SrCu₂Ge₂ (I4/mmm, #139) was studied in PBEsol, where its unit-cell parameter a equals 4.200 Å and its lattice constant c equals 10.14 Å. As measured, it has a = 4.28, c = 10.31 Å.
Ti₂Mo₅ (Fmmm, #69) was studied in r2SCAN, where its density of electronic states g(E) within roughly 0.4 eV on either side of the Fermi level equals 0.837 states/eV per atom.
Within SevenNet-l3i5 (machine-learned potential), NiCu₆ (C2/m, #12) is found to have a formation enthalpy of 0.0 eV atom⁻¹.
ordered InGa₀.₅Al₀.₅O₃ (R3, #146) was studied in PBEsol, where its formation enthalpy equals -2.0 eV atom⁻¹.